First-principles data

MoTaSTe3 (P3m1) (lattice parameters set to MoVSTe3 values) was studied in DFT-LDA, where its DOS within ~0.2 eV of EF equals 0.653 states/eV per atom.
Within r2SCAN meta-GGA, CoFe (P4/mmm) (lattice parameters set to CoPt values) is found to have a DOS within ~0.2 eV of EF of 0.937 states/eV per atom, a ⟨vF⟩ of 3.481 10⁵ m/s, a spin polarization near the Fermi level of -69.55 % and a largest local spin magnetic moment μ_spin of 3.074 μ_B. Experimentally, unstrained CoFe (Pm-3m) has an ordered moment of 2.9 μB (for Fe).
Hf3ZrN4 (R-3m) (+2% biaxial strain in the (10-10) plane) was studied in DFT (PBE), where its DOS within ~0.2 eV of EF equals 0.302 states/eV per atom, its ΔE vs. the undeformed cell equals 13.71 meV per atom and its average in-plane stress (tensile positive) equals 9.260 GPa.
Within rev-vdW-DF2, WNbS4 (P-6m2) is found to have a DOS within ~0.2 eV of EF of 0.449 states/eV per atom.
Within DFT (PBE), Cr4TiVC4 (C2/m) (on the lattice of Cr4HfVC4) is found to have a DOS within ~0.2 eV of EF of 0.844 states/eV per atom, a spin polarization near the Fermi level of 36.09 % and a largest local spin magnetic moment μ_spin of 0.795 μ_B.
Within DFT (PBE), CdCoO3 (P4/mmm) (P = 2 GPa) is found to have a DOS within ~0.2 eV of EF of 0.583 states/eV per atom, a spin polarization near the Fermi level of -72.29 % and a largest local spin magnetic moment μ_spin of 1.630 μ_B.
Within DFT (PBE), ordered Mn2Ga0.5Al0.5B2 (C2/m) (biaxially strained by +1.5% in the (010) plane, cell otherwise fixed) is found to have a DOS within ~0.2 eV of EF of 0.559 states/eV per atom, a spin polarization near the Fermi level of 29.66 %, a largest local spin magnetic moment μ_spin of 0.499 μ_B and an average in-plane stress (tensile positive) of 7.641 GPa.
Within DFT (PBE), ScBN2 (P4/mmm) is found to have a DOS within ~0.2 eV of EF of 0.174 states/eV per atom, a ⟨vF⟩ of 4.595 10⁵ m/s, a Voigt–Reuss–Hill shear modulus of 122.8 GPa, an aggregate Young's modulus Y (VRH) of 306.0 GPa, a C11 of 430.1 GPa and a C12 of 41.94 GPa.
Within DFT (PBEsol), BaPbH6 (R-3m) (P = 4 GPa) (remark: doubtful) is found to have a DOS within ~0.2 eV of EF of 0.024 states/eV per atom.
Within DFT (PBE), strontium copper tungstate (Sr2CuWO6) (Fm-3m) is found to have a DOS within ~0.2 eV of EF of 0.191 states/eV per atom, a spin polarization near the Fermi level of -96.28 % and a largest local spin magnetic moment μ_spin of 0.646 μ_B. When Sr2CuWO6 (I4/m) is measured, the ordered moment is 0.57 μB (for Cu, 3 K, high-flux neutron powder diffraction).
Within r2SCAN meta-GGA, Re3B (Cmcm) is found to have a DOS within ~0.2 eV of EF of 0.533 states/eV per atom.
Within DFT (PBE), SnSiC2 (Pmm2) is found to have a DOS within ~0.2 eV of EF of 0.338 states/eV per atom.
Within PBE+D3(BJ), Mo2PS2 (R-3m) (P = 1.5 GPa) is found to have a DOS within ~0.2 eV of EF of 0.652 states/eV per atom.
Within SCAN, NaAu4Bi2 (R-3m) is found to have a DOS within ~0.2 eV of EF of 0.268 states/eV per atom.
Within DFT-LDA, IrNi (P4/mmm) is found to have a DOS within ~0.2 eV of EF of 1.208 states/eV per atom and a ⟨vF⟩ of 3.975 10⁵ m/s.
Within r2SCAN+SOC, Hf2CSi (Pmmn) (at 3 GPa) is found to have a DOS within ~0.2 eV of EF of 0.212 states/eV per atom.
Within DFT (PBE), Ni3Cu (R-3m) is found to have a DOS within ~0.2 eV of EF of 1.403 states/eV per atom, a ⟨vF⟩ of 2.426 10⁵ m/s, a spin polarization near the Fermi level of -72.36 % and a largest local spin magnetic moment μ_spin of 0.657 μ_B.
Within MS2, CdHgSbCl (P3m1) (P = 0.5 GPa) is found to have a DOS within ~0.2 eV of EF of 0.224 states/eV per atom.
Ca2CrNiO6 (P4/mmm) was studied in BLYP, where its DOS within ~0.2 eV of EF equals 0.455 states/eV per atom and its spin polarization near the Fermi level equals 64.75 %.
Within AM05, cubic perovskite barium ruthenate is found to have a DOS within ~0.2 eV of EF of 0.765 states/eV per atom, a spin polarization near the Fermi level of 4.95 % and a largest local spin magnetic moment μ_spin of 0.724 μ_B.
TiNbN2 (P4/mmm) (ε_biax = +1.5% in the (001) plane) was studied in DFT (PBE), where its DOS within ~0.2 eV of EF equals 0.487 states/eV per atom, its ⟨vF⟩ equals 7.532 10⁵ m/s, its ΔE vs. the undeformed cell equals 8.552 meV per atom and its average in-plane stress (tensile positive) equals 9.663 GPa.
Within WC, PaIr3 (Pm-3m) is found to have a DOS within ~0.2 eV of EF of 0.480 states/eV per atom and a ⟨vF⟩ of 6.226 10⁵ m/s.
KScFe2O4 (P4/mmm) was studied in DFT (PBE), where its DOS within ~0.2 eV of EF equals 0.426 states/eV per atom, its spin polarization near the Fermi level equals -57.23 % and its largest local spin magnetic moment μ_spin equals 2.816 μ_B.
ordered NiSi0.25Ge0.75 (Pm) was studied in WC, where its DOS within ~0.2 eV of EF equals 0.283 states/eV per atom.
Within r2SCAN+rVV10, SbO (Pm-3m) is found to have a DOS within ~0.2 eV of EF of 0.212 states/eV per atom.
Within DFT (PBE), Nb2W2C3N (Fmm2) is found to have a DOS within ~0.2 eV of EF of 0.375 states/eV per atom.
Within PBE+D3(BJ), WVS2Se2 (P-6m2) (+2% uniaxial strain along [1-100], other dimensions held) is found to have a DOS within ~0.2 eV of EF of 0.419 states/eV per atom, a spin polarization near the Fermi level of -47.54 %, a largest local spin magnetic moment μ_spin of 0.683 μ_B, a ΔE vs. the undeformed cell of 4.189 meV per atom and a tension-positive uniaxial stress of 3.725 GPa.
Within DFT (PBE), NbMoNi4Al2 (P4/mmm) (strained +3% in shear between [001] and [100]) is found to have a DOS within ~0.2 eV of EF of 0.606 states/eV per atom.
Within DFT-LDA, In2Al2NSb3 (R3m) is found to have a DOS within ~0.2 eV of EF of 0.224 states/eV per atom.
Within DFT (PBE), PtNi3 (P2/m) (P = 8 GPa) is found to have a DOS within ~0.2 eV of EF of 1.381 states/eV per atom, a ⟨vF⟩ of 2.777 10⁵ m/s, a spin polarization near the Fermi level of -52.00 % and a largest local spin magnetic moment μ_spin of 0.675 μ_B.
silver subfluoride (Ag2F) (P-3m1) was studied in DFT (PBEsol), where its DOS within ~0.2 eV of EF equals 0.123 states/eV per atom.
WMoC (P3m1) was studied in revPBE, where its DOS within ~0.2 eV of EF equals 0.470 states/eV per atom and its ⟨vF⟩ equals 6.510 10⁵ m/s.